Computed values

Compound  Space group  System  Functional  Remark  Result  expt.
AlRhPu  P6̄2m, no. 189  -  optB88-vdW  not the ground state  calculated band gap 0.00 eV  -
In3Se  I4/mmm  -  DFT (LDA)  -  calculated band gap 0.00 eV  -
Pb3SiO  Pm-3m  -  LAK  -  density of states within about 0.2 eV of the Fermi level 0.201 states/eV per atom  -
ZnRu₄V₂Si  P4/nmm, no. 129  ε_biax = +1.5% in the (100) plane  DFT (r2SCAN)  -  density of states within about 0.4 eV of the Fermi level 0.274 states/eV per atom; energy relative to the unstrained cell 8.134 meV/atom; mean in-plane stress, positive in tension 6.469 GPa  -
Mn₃N₂  I4/mmm, no. 139  ε_biax = -1% in the (001) plane  PBEsol+DMFT  not the ground state  largest lasting moment of a d shell in the paramagnet 3.726 μB; largest instantaneous moment of a d shell 3.897 μB  -
Sr3CoVO6  R-3c  -  PBE+U  -  formation energy -2.66 eV per atom  -
β-PbCsBr₃  -  uniaxial strain ∥ [100]: -2%  DFT-PBEsol  -  calculated smallest direct gap 1.558 eV  -
GaAl₃P₄S₁₂Se₄  P1, no. 1  (001) plane strained biaxially by +1%, remaining dimensions unchanged  hybrid DFT (HSE06)  -  calculated smallest direct gap 3.321 eV  -
PdNiLi₂Cs₂Se₄  Pmm2, no. 25  -  DFT-PBEsol  -  formation energy -0.72 eV per atom  -
SrAg5  F-43m  -  DFT-PBEsol  -  volume 20.1 Å³ per atom  SrAg5 (P6/mmm): volume = 21.29 Å³/atom (diffraction)
GeTiSe₃  R3̄, no. 148  -  PBEsol+DMFT  -  largest lasting moment of a d shell in the paramagnet 0.440 μB; largest instantaneous moment of a d shell 1.552 μB; mass enhancement of the quasiparticles 1.479  -
C₄H₆N₂Te₂Si  Pmmn, no. 59  pressure: 1 GPa  evGW@r2SCAN  -  calculated band gap 5.42 eV  -
Ru₆Nb₂Ta₃Ni  P4mm, no. 99  -  HISS  -  density of states within about 0.4 eV of the Fermi level 0.353 states/eV per atom  -
L21 SnCo₂Ti  -  ε_biax = +1.5% in the (110) plane  rSCAN  -  density of states within about 0.2 eV of the Fermi level 0.222 states/eV per atom; mean Fermi velocity 4.354 10⁵ m/s; spin polarisation near the Fermi level 99.05 %; largest spin moment on one atom 1.204 μB  unstrained SnCo2Ti (Fm-3m): ordered moment = 1.03 μB (for Co, Moment per Co)
NiTa₇  Im3̄m, no. 229  -  MGGAC  -  density of states within about 0.2 eV of the Fermi level 1.029 states/eV per atom  -
Zr₆TiY  P6̄m2, no. 187  -  MACE-MPA-0 (machine-learned potential)  -  bulk modulus 83 GPa  -
PtPdTa₆  Pm3̄, no. 200  uniaxial strain ∥ [111]: -1.6%  DFT-PBEsol  -  volume 16.9 Å³ per atom  -
AlBa₂O₄  I4/mmm, no. 139  lattice fixed to that of Ba₂InO₄  DFT-PBEsol  -  density of states within about 0.2 eV of the Fermi level 0.961 states/eV per atom  -
TeSO₄  C2/c, no. 15  -  RS-DDH  -  calculated band gap 5.37 eV  -
Pb3MoO6  C2/m  -3% biaxial strain in the (001) plane  PET-MAD-S 1.6 (machine-learned potential)  -  energy relative to the unstrained cell 11.97 meV/atom; mean in-plane stress, positive in tension -4.317 GPa  -
Al₆GaIn₃As₆Sb₄  C2, no. 5  uniaxial strain ∥ [100]: +2%  PET-OMAD-S (machine-learned potential)  -  volume 27.0 Å³ per atom  -
Se  R3̄m, no. 166  pressure: 1.5 GPa  SCAN+rVV10  doubtful: the result may have an error that comes from the set-up or the analysis  reflectance at 589 nm 44.59 %; refractive index at 589 nm 2.971; extinction coefficient at 589 nm 2.383  Se (amorphous) at ambient pressure: refractive index = 2.589 (at 819 nm)
Mg2Pt2ZnIn  P-4m2  at 2 GPa  DFT (LDA)  -  volume 18.7 Å³ per atom  -
AgRbCsP  P2₁/m, no. 11  -  DFT (r2SCAN)  doubtful  mean electron effective mass 0.37 electron masses  -
NiMo₂W  R3̄m, no. 166  lattice fixed to that of NbMo₂Ni  vdW-DF-cx  -  density of states within about 0.2 eV of the Fermi level 0.975 states/eV per atom; mean Fermi velocity 4.137 10⁵ m/s  -
Ge2SnSSe2  C2  C2 order with 50% unlike pairs  DFT (r2SCAN)  -  formation energy -0.23 eV per atom  -
Al₄N₃P  Cm, no. 8  -  DFT-PBEsol  -  shear modulus (Hill average) 77.18 GPa; Young's modulus (Hill average) 197.8 GPa; median energy of the optical transitions 6.335 eV; Poisson's ratio (Hill average) 0.282; Vickers hardness (empirical estimate) 11.65 GPa  -
Zn₂Cd₄MgTe₇  Imm2, no. 44  uniaxial strain ∥ [100]: -1%  DFT-PBEsol  -  mean electron effective mass 0.08 electron masses  -
Pb₃BaLiB₃N₆  R3̄m, no. 166  -  DD-r2SCANH  -  calculated smallest direct gap 2.185 eV  -
AuRu₅  P4/mmm, no. 123  -  hybrid DFT (HSE06)  -  density of states within about 0.2 eV of the Fermi level 0.853 states/eV per atom; shear modulus (Hill average) 151.0 GPa; Young's modulus (Hill average) 386.1 GPa; elastic constant C11 558.3 GPa; elastic constant C12 118.5 GPa; elastic constant C13 215.6 GPa  -
Al₆CoRu₄Fe  Amm2, no. 38  -  PET-OMat-S (machine-learned potential)  not the ground state  formation energy -0.58 eV per atom  -
Cd₃SbI₃  Pm, no. 6  -  DFT (LDA)  -  calculated smallest direct gap 0.581 eV  -